DFT results

Calculations on hcp Y with optB86b-vdW yield a bulk modulus of 43 GPa. Experiment gives it a bulk modulus of 41.2 GPa (CRC Handbook value).
Calculations on chalcopyrite ZnGeP$_{2}$ in I$\bar{4}$2d with r²SCAN+rVV10, under hydrostatic pressure yield a bulk modulus of 87 GPa. Experimentally, it has a bulk modulus of 79 GPa (energy-dispersive x-ray diffraction in a diamond anvil cell).
With revPBE, we obtain for eta-TiNi$_{3}$ in P6$_{3}$/mmc a bulk modulus of 181 GPa.
With GGA-PBEsol, we obtain for rock-salt RbBr a bulk modulus of 14 GPa. In experiments on RbBr (Fm-3m), the bulk modulus is 13 GPa (polycrystal, 298 K).
Calculations on rock-salt NaBr in Fm-3m with optB88-vdW yield a bulk modulus of 23 GPa. In experiments on it, the bulk modulus is 20.5 GPa.
Calculations on ZrB12 in Fm-3m with PET-OMAD, Reuss's bound at 300 K, on a structure that the potential relaxed and DFT didn't yield a bulk modulus of 232 GPa. In the lab, ZrB12 (Fm-3m) shows a bulk modulus of 234 GPa (from elastic constants measured at low temperature).
With PBE0, we obtain for cyanospinel K$_{2}$Hg(CN)$_{4}$ a bulk modulus of 16 GPa.
With LDA, we obtain for xenotime TbPO$_{4}$ a bulk modulus of 168 GPa.
Calculations on CrOCl in Pmmn with vdW-DF3-opt2 yield a bulk modulus of 46 GPa. Experiment gives it a bulk modulus of 29 GPa (orthorhombic FeOCl-type layered ambient phase, single crystal, single-crystal x-ray diffraction in diamond anvil cell).
Calculations on BaMnF4 in Cmc21 with BLYP yield a bulk modulus of 51 GPa.
With PET-MAD, Reuss's bound at 300 K, on a structure that the potential relaxed and DFT didn't, we obtain for zinc-blende CdS in F-43m a bulk modulus of 60 GPa. As measured, CdS (wurtzite, P63mc) has a bulk modulus of 62 GPa (298 K).
With revPBE, we obtain for zircon-type BiVO$_{4}$ a bulk modulus of 98 GPa. Measurements on BiVO4 (C2/c) find a bulk modulus of 150 GPa.
With PET-OMat, Reuss's bound at 300 K, on a structure that the potential relaxed and DFT didn't, we obtain for inverse spinel NiFe2O4 in Imma a bulk modulus of 158 GPa. Measurements on NiFe2O4 (trevorite, Fd-3m) find a bulk modulus of 182.3 GPa (adiabatic, ultrasonic).
Calculations on Mg$_{2}$Pb in Fm$\bar{3}$m with r²SCANh yield a bulk modulus of 44 GPa. When Mg2Pb (Fm-3m) is measured, the bulk modulus is 38.6 GPa.
Calculations on InVO4 in Cmcm with LDA, Reuss's bound, as under hydrostatic pressure yield a bulk modulus of 78 GPa. In experiments on InVO4 (Cmcm), the bulk modulus is 69 GPa (powder, synchrotron X-ray diffraction in a diamond-anvil cell).
With r²SCAN+rVV10, we obtain for EuO in Fm-3m a bulk modulus of 110 GPa. Measurements on it find a bulk modulus of 110 GPa.
With PBE+D3, we obtain for pyrochlore Y$_{2}$Ti$_{2}$O$_{7}$ a bulk modulus of 193 GPa. As measured, it has a bulk modulus of 170.7 GPa (single crystal, resonant ultrasound spectroscopy).
With r²SCAN, we obtain for GdAl2 in Fd-3m a bulk modulus of 82 GPa. Experiment gives it a bulk modulus of 78 GPa.
Calculations on NaTl-type LiIn with r²SCAN+rVV10 yield a bulk modulus of 41 GPa. As measured, it has a bulk modulus of 47 GPa.
With optB88-vdW, we obtain for orthorhombic BeSiN2 in Pna21 a bulk modulus of 223 GPa.
With PBE+D3, we obtain for B1 KCl a bulk modulus of 19 GPa. Experiment gives it a bulk modulus of 17.4 GPa (NaCl structure, 298 K, adiabatic).
With revPBE, we obtain for Fe$_{7}$C$_{3}$ in Pnma a bulk modulus of 227 GPa. In the lab, Fe7C3 (hexagonal, ferromagnetic, P63mc) shows a bulk modulus of 186 GPa (300 K, powder XRD in diamond-anvil cell).
Calculations on Ti$_{3}$SiC$_{2}$ in P6$_{3}$/mmc with PBE0 yield a bulk modulus of 208 GPa. When it is measured, the bulk modulus is 187 GPa (polycrystal).
With RPBE, we obtain for B27 FeB a bulk modulus of 265 GPa. As measured, it has a bulk modulus of 248 GPa (powder, X-ray diffraction in a diamond anvil cell to 24 GPa).